First-principles data

Crystal	Symmetry	System	experimental value	Functional	Remark	Result
TaS2	R-3m	-1% [0001] uniaxial strain	-	DFT-LDA	-	mean density of states in a window of roughly ±0.2 eV centred on EF 0.542 states/eV per atom
CeIrSn3	I4mm	-	-	MS1	-	mean density of states in a window of roughly ±0.2 eV centred on EF 0.413 states/eV per atom; degree of spin polarisation around EF 25.23 %; largest on-site spin moment 0.976 μB
CrFePt6	P4/mmm	+0.8% equibiaxial strain in (110)	-	v2-sregTM	-	mean density of states in a window of roughly ±0.2 eV centred on EF 1.073 states/eV per atom; degree of spin polarisation around EF 28.69 %; largest on-site spin moment 3.360 μB
Li8Zn	I4/mmm	-	-	DFT-LDA	doubtful: the k-mesh, or the interpolation on it, may be too coarse	mean density of states in a window of roughly ±0.2 eV centred on EF 0.419 states/eV per atom
MnPd2In	Fm-3m	+1% equibiaxial strain in (001)	unstrained MnPd2In (Fm-3m): ordered moment = 4.3 μB (powder, for Mn, neutron diffraction)	DFT (r2SCAN)	-	mean density of states in a window of roughly ±0.2 eV centred on EF 0.413 states/eV per atom; Fermi velocity averaged over the Fermi surface 8.479 10⁵ m/s; degree of spin polarisation around EF -17.44 %; largest on-site spin moment 4.309 μB; local orbital moment on the most magnetic species 0.006 μB; energy difference ΔE with respect to the unstrained lattice 0.525 meV atom⁻¹
CrW3C2N2	P3m1	-	-	WC	-	mean density of states in a window of roughly ±0.2 eV centred on EF 0.344 states/eV per atom
PtNi2Cu3	Amm2	under +1.12% shear between [001] and [100]	-	DFT (r2SCAN)	-	mean density of states in a window of roughly ±0.2 eV centred on EF 0.655 states/eV per atom; energy difference ΔE with respect to the unstrained lattice 0.185 meV atom⁻¹; τ 0.435 GPa
ZrPd2In5	I4/mmm	-	-	rMS-RPBEl	-	mean density of states in a window of roughly ±0.2 eV centred on EF 0.257 states/eV per atom
Pd2S	P63/mmc	-	-	M11-L	-	mean density of states in a window of roughly ±0.2 eV centred on EF 0.552 states/eV per atom
MnNi5	P-62m	-2.25% biaxial strain in the (0001) plane	-	DFT (PBEsol)	-	mean density of states in a window of roughly ±0.2 eV centred on EF 1.385 states/eV per atom; degree of spin polarisation around EF -14.83 %; largest on-site spin moment 2.720 μB; energy difference ΔE with respect to the unstrained lattice 14.17 meV atom⁻¹; half-trace of the in-plane stress tensor (compression negative) -10.05 GPa
Sn2Si2CGe3	Cmm2	under +1.5% shear between [001] and [010]	-	revTPSS	-	mean density of states in a window of roughly ±0.2 eV centred on EF 0.164 states/eV per atom
SnNi3	I4/mmm	-	-	DFT (PBEsol)	-	mean density of states in a window of roughly ±0.2 eV centred on EF 0.919 states/eV per atom; isotropic shear modulus μ (Hill approximation) 70.86 GPa; Hill-averaged Young's modulus 189.0 GPa; elastic stiffness constant C11 258.1 GPa; elastic stiffness constant C12 148.2 GPa; elastic stiffness constant C13 160.8 GPa